Simulation summary

DFT-r2SCAN gives kesterite-type CZTS a volume per atom of 19.8 Å^3/atom. Measurements on Cu2ZnSnS4 (I-4) find a volume of 20.02 Å³/atom (293 K, diffraction).

DFT (LDA) predicts that orthorhombic Ba3Er2P4S16 (space group Pbcn) has a ΔEf of -1.24 eV per atom.

r²SCANh predicts that rocksalt strontium sulfide (remark: without LO-TO splitting) has a maximum zone-center phonon frequency (no LO-TO splitting) of 186 cm⁻¹. In the lab, it shows a zone-centre TO phonon of 185 cm⁻¹.

G0W0 from HSE06 gives zinc-blende BP (space group F-43m) (on the r2SCAN structure) a theoretical min. direct gap of 4.76 eV. As measured, BP (F-43m) has a smallest direct gap of 4.25 eV (film, photo- and electroreflectance).

HSEsol gives C15 YFe2 (space group Fd-3m) a ΔEf of 0.13 eV per atom.

G0W0 from HSE06 gives orthorhombic Cs2Cd3Te4 (space group Ibam) (structure relaxed with r2SCAN+rVV10) a theoretical min. direct gap of 3.08 eV. As measured, it has a band gap of 2.45 eV (single crystal, direct, undoped).

optB86b-vdW predicts that orthorhombic BiMn2O5 (space group Pbam) has a c33 of 278 GPa, a c44 of 81.0 GPa and a c66 of 68.7 GPa.

r²SCAN0 predicts that Ba3NiSb2O9 (space group P63mc) (remark: in its own antiferromagnetic order) has a net magnetic moment μ of 0.00 μ_B/atom.

r²SCAN+D3 predicts that Zr5Ge3 (space group P63/mcm) has a volume per atom of 19.6 Å^3/atom.

RPBE predicts that perovskite potassium cobalt fluoride has a volume per atom of 14.8 Å^3/atom. Experiment gives it a volume of 13.49 Å³/atom (diffraction).

OFR2 gives pyrite-type manganese ditelluride a net magnetic moment μ of 1.08 μ_B/atom.

B3LYP predicts that KCl (potassium chloride) has a theoretical energy band gap of 6.60 eV. As measured, it has a band gap of 8.68 eV (from Wannier series limit, n=1 and 2 lines, optical exciton series).

B3LYP gives body-centered tetragonal niobium dioxide (space group I4_1/a) a bulk modulus of 226 GPa. Measurements on it find a bulk modulus of 235 GPa.

revPBE predicts that C15 TaV2 (space group Fd-3m) has a net magnetic moment μ of 0.00 μ_B/atom.

DFT-PBEsol predicts that Magnéli phase W10O29 has a ΔEf of -2.21 eV per atom. Measurements on W10O29 (P2/m) find a formation enthalpy of -16200 kJ/mol for W20O58 (monoclinic).

BEEF-vdW gives Heusler Co2VGa an a-axis length of 5.785 Å. When Co2VGa (Fm-3m) is measured, a = 5.782 Å (diffraction).

revPBE+D3 gives cubic Y2O3 (space group Ia-3) a ΔEf of -3.58 eV per atom. When Y2O3 (Ia-3) is measured, the formation enthalpy is -1905 kJ/mol (C-type).

DFT-r2SCAN gives demicheleite-(Cl) (bismuth sulfochloride) a volume per atom of 27.2 Å^3/atom. Measurements on it find a volume of 25.33 Å³/atom (diffraction).

DFT-PBE predicts that B20 manganese monosilicide (space group P2_13) has a volume per atom of 11.5 Å^3/atom. Experimentally, MnSi (P213) has a volume of 11.82 Å³/atom (diffraction).

r²SCAN0 predicts that C49 zirconium disilicide has an a-axis length of 3.678 Å, a b-axis lattice constant of 14.775 Å and a unit cell dimension c of 3.644 Å. Measurements on it find a = 3.706, b = 14.735, c = 3.672 Å (diffraction, on the paper's own axes).

MS2 predicts that CePt2 (space group Fd-3m) has a spin moment at the Ce site of 0.97 Bohr magnetons.

revPBE+D3 gives Cs2CuNbSe4 (space group Fddd) a volume per atom of 32.8 Å^3/atom. As measured, Cs2CuNbSe4 (Fddd) has a volume of 33.39 Å³/atom (293 K, diffraction).

PBE+D3 gives A15 V3Ir a volume per atom of 13.2 Å^3/atom. Measurements on it find a volume of 13.70 Å³/atom (diffraction).

PBE0 gives tetragonal triuranium silicide a spin moment at the U site of 0.30 Bohr magnetons.